Compound & Space group & Case & experiment & Theory & Remark & Result \\
\hline
Li$_{2}$MnF$_{6}$ (lithium hexafluoromanganate(IV)) & #163 & uniaxial [0001] strain of +1.5% & - & PBEsol+U & - & net spin moment 0.33 μB per atom \\
ordered W$_{0.5}$Mo$_{0.5}$S$_{1.5}$Te$_{0.5}$ & #156 & - & - & DFT-LDA & - & electron band mass 0.56 m_0 \\
GeBiInSe$_{4}$ & #119 & - & - & PET-OMat-S (machine-learned potential) & - & V/N 26.7 Å3/atom \\
ZrW$_{3}$Si$_{4}$ & #25 & +1.5% shear deformation between [001] and [010] & - & GGA-PBE & - & density of electronic states g(E) within roughly 0.2 eV on either side of the Fermi level 0.420 states/eV per atom \\
SnGe$_{5}$Te$_{3}$Se$_{3}$ & - & nanosheet & - & PBE+SOC & doubtful & ionization potential 4.15 eV \\
ordered In$_{0.5}$Ga$_{0.5}$S$_{0.25}$Se$_{0.75}$ & - & nanosheet & - & HSE & doubtful & ionization potential 6.64 eV \\
ordered Hf$_{0.5}$Ti$_{0.5}$Si & #31 & uniaxial [100] strain of +2% & - & r²SCAN & - & density of electronic states g(E) within roughly 0.2 eV on either side of the Fermi level 0.237 states/eV per atom \\
TiSiO$_{4}$ (titanium orthosilicate) & #164 & in the unit cell of GeSiO$_{4}$ & - & GGA-PBE & - & average nearest-neighbor distance 1.658 Å; mean distance d$_{avg}$ of the 4 nearest atoms from the Ti site 1.742 Å \\
RbSrLaTeO$_{6}$ & #216 & (111)-plane biaxial strain: -0.8% & - & PET-OMAD-S (machine-learned potential) & doubtful: the cells may differ in a second way, such as a distortion that only some of them made, so their differences needn't come from the stated change & E$_{strained}$ − E$_{unstrained}$ -18.97 meV atom⁻¹; half-trace of the in-plane stress tensor (compression negative) 2.525 GPa \\
YSc$_{6}$InN$_{8}$ & #65 & (001)-plane biaxial strain: +1.5% & - & vdW-DF-cx & - & V/N 12.2 Å3/atom \\
PtS$_{2}$ (platinum disulfide) & #164 & (0001)-plane biaxial strain: +2% & - & DFT-LDA & - & min. optical phonon freq. at Γ (imag. as negative) 277.6 cm^-1 \\
tetragonal BaTiO3 & P4mm & - & highest zone-centre phonon 515 cm⁻¹ (single crystal, Raman) & PET-MAD-S 1.6 (machine-learned potential) & without LO-TO splitting & highest-frequency Γ mode without LO–TO splitting 527 cm^-1 \\
Sn$_{2}$GeS$_{3}$ & #164 & - & - & GGA-PBE & - & V/N 23.3 Å3/atom \\
Th$_{3}$Ge$_{2}$ & #127 & (001)-plane biaxial strain: -0.75% & - & PET-OMat-S (machine-learned potential) & - & min. optical phonon freq. at Γ (imag. as negative) 60.76 cm^-1 \\
ThAu$_{2}$ & #191 & - & - & GGA-PBEsol & - & min. optical phonon freq. at Γ (imag. as negative) 66.18 cm^-1 \\
Sr$_{2}$BiNbO$_{6}$ & #25 & - & - & HSE & - & calculated smallest valence-to-conduction band gap at the same k-point 2.975 eV \\
chalcopyrite silver indium sulfide & - & (110)-plane biaxial strain: -3% & - & r²SCAN & without LO-TO splitting & highest-frequency Γ mode without LO–TO splitting 333 cm^-1 \\
Fe$_{2}$CoPd$_{3}$Ni$_{2}$ & #47 & (100)-plane biaxial strain: +1.5% & - & DFT-LDA & - & first-shell Pd bond distance (max.) 2.665 Å; out-of-plane strain normal to (100) -1.868 % \\
MnFe$_{2}$NiB$_{2}$ & #35 & - & - & GGA-PBEsol & - & E$_{f}$ -0.36 eV per atom \\
baddeleyite-type NbNO & - & (001)-plane biaxial strain: +3% & - & GGA-PBEsol & - & half-trace of the in-plane stress tensor (compression negative) 13.19 GPa \\
CoF$_{2}$ (cobalt(II) fluoride) & #136 & (001)-plane biaxial strain: +0.8% & unstrained CoF2 (rutile, P42/mnm): ordered moment 2.57 μB (powder, for Co, neutron diffraction) & DFT-LDA & - & largest single-site spin moment (m$_{max}$) 2.646 μ_B \\
Se (selenium) & #221 & - & - & LAK & doubtful: it includes the strain energy of another functional's geometry & energy per atom referenced to the P3121 structure 350.5 meV atom⁻¹ \\
ordered InSe$_{0.5}$S$_{0.5}$ & - & nanosheet, -1.5% in-plane biaxial strain & - & GGA-PBE & - & E$_{strained}$ − E$_{unstrained}$ 3.323 meV atom⁻¹; average in-plane stress (tensile positive) -1.097 N/m \\
GaN (gallium nitride) & - & - & electron mass 0.23 m_e (wurtzite, infrared spectroscopy) & GGA-PBE & - & electron band mass 0.16 m_0 \\
GdCo9Ge4 & I4/mcm & - & - & PBE+U & - & largest single-site spin moment (m$_{max}$) 6.940 μ_B \\
ordered In$_{0.75}$Ga$_{0.25}$Sb & #215 & - & - & GGA-PBE & - & lattice parameter along the a axis 6.531 Å; crystallographic density D$_{x}$ 5.372 g/cc; average nearest-neighbor distance 2.779 Å \\
TiSiN$_{2}$O & #9 & uniaxial [001] strain of +1% & - & SevenNet-0 (machine-learned potential) & without LO-TO splitting & highest-frequency Γ mode without LO–TO splitting 901 cm^-1 \\
AgIn & #123 & - & - & r2SCAN+D3(BJ) & - & density of electronic states g(E) within roughly 0.2 eV on either side of the Fermi level 0.313 states/eV per atom; mean magnitude of the group velocity on the Fermi surface 12.35 10⁵ m/s \\
MoSiC$_{2}$ & #156 & - & - & r²SCAN & doubtful: the average over energy may be far from the value at the Fermi level itself, and can even change the other way & density of electronic states g(E) within roughly 0.2 eV on either side of the Fermi level 0.285 states/eV per atom \\
In$_{4}$Ga$_{3}$As$_{3}$Sb$_{4}$ & #8 & under 4.5 GPa pressure & - & GGA-PBEsol & doubtful: the gap is so narrow that the bands may be crossed or inverted & calculated energy band gap 0.05 eV \\
ordered AlAs$_{0.5}$Sb$_{0.5}$ & #156 & uniaxial [1$\bar{1}$00] strain of -1% & - & DFT-LDA & - & electron band mass 0.20 m_0 \\
SnWS2Se2 & P3m1 & - & - & revPBE & - & density of electronic states g(E) within roughly 0.2 eV on either side of the Fermi level 0.244 states/eV per atom \\